First-principles data

1. ZnCo6Ge [#123], ferromagnetic order: rev-vdW-DF2 net spin moment 1.0 μB/atom
2. W4Nb2TaNi [#12], biaxially strained by -2% in the (001) plane: DFT-r2SCAN unit-cell edge length a 5.402 angstrom, length of lattice vector b 8.842 angstrom, cell parameter along the c axis 5.582 angstrom, calculated density 15.31 g/cm³, average nearest-neighbor distance ⟨dNN⟩ 2.701 angstrom, minimum first-shell distance around Ta 2.701 angstrom
3. TiAl [#12]: DFT-r2SCAN mean first-shell distance at the Ti site 2.818 angstrom
4. columbite Nb2CaO6: DFT-r2SCAN orientationally averaged effective hole mass (harmonic average) 2.518 mₑ
5. Zr5Sc [#8], at p = 2 GPa: DFT-r2SCAN mean atomic volume 23 Å^3/atom
6. Hg2Cu2Ca3P4 [#164]: GW (G₀W₀@r²SCAN) (remark: doubtful) theoretical direct gap Eg,dir 0.618 eV
7. Mn2CaC2 [#70], AFM, alternating (010) planes: v2-sregTM net spin moment 0.0 μB/atom
8. TiPdGe [Pnma], +1% uniaxial strain along [001]: DFT-PBEsol (remark: doubtful: the average over energy may be far from the value at the Fermi level itself, and can even change the other way) average DOS within approximately ±0.4 eV of the Fermi level 0.478 states/eV per atom
9. Ga2Al4AsBi5 [#156], same cell size and shape as Ga2Al4AsSb5: DFT-PBEsol GH 22.54 GPa, polycrystalline Young's modulus (Hill) 60.54 GPa, c11 98.66 GPa, c12 51.99 GPa, c13 42.60 GPa, c33 106.0 GPa
10. beta-PbO: r²SCAN+D3(BJ) mean atomic volume 19 Å^3/atom [expt.: volume 19.08 Å³/atom (diffraction)]
11. Zr2SiGeO8 [I-4m2]: SevenNet-l3i5+D3(BJ) (machine-learned potential) GH 84.46 GPa, polycrystalline Young's modulus (Hill) 223.0 GPa, c11 366.1 GPa, c12 74.50 GPa, c13 143.6 GPa, c33 428.3 GPa
12. V2NbCu3 [P4/mmm]: SevenNet-0 (machine-learned potential) mean atomic volume 14 Å^3/atom